Simulation summary

| formula | space group | case | measured | functional | result |
|---|---|---|---|---|---|
| ReWS$_{4}$ | #187 | at 4.5 GPa | - | optB88-vdW | average DOS within approximately ±0.2 eV of the Fermi level 0.542 states/eV per atom; maximum local spin moment 0.000 μB |
| NbTiGe$_{2}$Si$_{2}$ | #5 | +0.75% shear strain between [010] and [100] | - | PET-OMAD-S (machine-learned potential) | strain energy E$_{s}$ 0.271 meV atom⁻¹; stress in shear 0.766 GPa |
| GeGa$_{2}$Se$_{2}$Te$_{2}$ | #119 | - | - | DFT-PBE | volume per atom 25.5 Å3/atom |
| MoTaC$_{2}$ | #123 | - | - | DFT-PBE | a 3.128 Å; unit cell dimension c 4.425 Å; ρ 11.54 g cm⁻³; average nearest-neighbor distance ⟨d$_{NN}$⟩ 2.212 Å |
| alpha-SnSe | #62 | - | SnSe (Fm-3m): volume = 27.27 Å³/atom (diffraction) | rev-vdW-DF2 | volume per atom 27.4 Å3/atom |
| Pt2GeSi | P21/m | - | - | SevenNet-0 (machine-learned potential) | volume per atom 16.3 Å3/atom |
| brizziite (NaSbO$_{3}$) | - | +1% biaxial strain in the (0001) plane | - | DFT (LDA) | strain energy E$_{s}$ 2.267 meV atom⁻¹; average in-plane stress (tensile positive) 2.806 GPa |
| ScGa$_{2}$B$_{3}$P$_{6}$ | #156 | - | - | DFT-PBE | ρ 3.383 g cm⁻³; average nearest-neighbor distance ⟨d$_{NN}$⟩ 2.136 Å; a 3.491 Å; unit cell dimension c 18.73 Å; average distance from the P site to its first coordination shell 2.221 Å |